Calculated properties

Q: What does r2SCAN+rVV10 give for LaZn2Sb2 (P-3m1)?
A: The V/N is 26 A^3/atom.

Task: estimate the r2SCAN+U result for monoclinic strontium lanthanum manganese oxide Sr2LaMn3O9 (C2/c, no. 15).
Answer: V/N 11 A^3/atom

Q: What does r2SCAN give for cubic Hf3 P1 Te3 (I4132, no. 214)?
A: The V/N is 25 A^3/atom.

Task: estimate the r2SCAN result for orthorhombic Br1 Lu1 O3 Te1 (Pnma, no. 62).
Answer: V/N 20 A^3/atom

Task: estimate the r2SCAN+rVV10 result for C9H7ClN2 (P-1).
Answer: V/N 10 A^3/atom
When it is measured, the volume is 10.61 Å³/atom (200 K, diffraction).

Q: What does r2SCAN+rVV10 give for hexagonal cobalt niobium telluride CoNb3Te8 (P-6m2, no. 187)?
A: The V/N is 26 A^3/atom.

Task: estimate the r2SCAN result for tetragonal Cr-Ni-Rh compound CrNiRh2 (P4/mmm, no. 123).
Answer: V/N 13 A^3/atom

Q: What does r2SCAN give for monoclinic O8 Se2 Tl1 V1 (C2/m, no. 12)?
A: The V/N is 16 A^3/atom.

Task: estimate the r2SCAN+U result for monoclinic O6 P2 V1 (C2/c, no. 15).
Answer: V/N 12 A^3/atom

Q: What does r2SCAN give for orthorhombic N4 O1 Sc5 (Immm, no. 71)?
A: The V/N is 11 A^3/atom.

Q: What does r2SCAN+rVV10 give for triclinic C6H11Cl5OZr (P-1, no. 2)?
A: The V/N is 13 A^3/atom.
As measured, it has a volume of 13.73 Å³/atom (123 K, diffraction).

Task: estimate the r2SCAN result for Zr3NbSn2C2 (P3m1).
Answer: V/N 17 A^3/atom

Task: estimate the r2SCAN result for tetragonal Sc-Ru-Cu compound Sc3RuCu2 (P4/mmm, no. 123).
Answer: V/N 17 A^3/atom

Q: What does r2SCAN+rVV10 give for rhombohedral Ir3Te8?
A: The V/N is 24 A^3/atom.

Q: What does r2SCAN+rVV10 give for BaSrMnS3 (Pnma)?
A: The V/N is 25 A^3/atom.

Q: What does r2SCAN+U give for tetragonal calcium bismuth iron oxide CaBiFe2O6 (I4mm, no. 107)?
A: The V/N is 12 A^3/atom.

Task: estimate the r2SCAN+rVV10 result for rhombohedral As1 Cu1 Se1 Te1 (R3m, no. 160).
Answer: V/N 25 A^3/atom

Task: estimate the r2SCAN result for orthorhombic potassium copper zinc fluoride KCuZnF6 (Imma, no. 74).
Answer: V/N 14 A^3/atom

Task: estimate the r2SCAN result for orthorhombic Sr-Cu-Zn compound Sr3Cu4Zn4 (Immm, no. 71).
Answer: V/N 21 A^3/atom

Task: estimate the r2SCAN result for hexagonal As1 C2 V4 Zn1 (P-6m2, no. 187).
Answer: V/N 12 A^3/atom

Q: What does r2SCAN+rVV10 give for Ca3Ga2Sb4 (Pnnm)?
A: The V/N is 29 A^3/atom.

Task: estimate the r2SCAN result for Cu2ZrGa (Fm-3m).
Answer: V/N 15 A^3/atom

Q: What does r2SCAN+rVV10 give for Li4AuI5 (R3m)?
A: The V/N is 32 A^3/atom.

Q: What does r2SCAN give for orthorhombic Lu-Co-Al compound Lu2Co2Al (Immm, no. 71)?
A: The V/N is 17 A^3/atom.